{"formula": "triclinic C16H4Cl4N4", "sg": "P-1", "case": "external pressure of 0.5 GPa", "xc": "r2SCAN+D3(BJ)", "remark": "doubtful: the cell isn't fully relaxed", "V/N [Å³/atom]": 12.1, "observed": "C16H4Cl4N4 (P-1) at ambient pressure: volume 12.89 Å³/atom (296 K, diffraction)"}
{"formula": "rhombohedral LaCrSe3", "sg": "R-3", "xc": "HSE06", "net spin moment [μ_B/atom]": 0.00}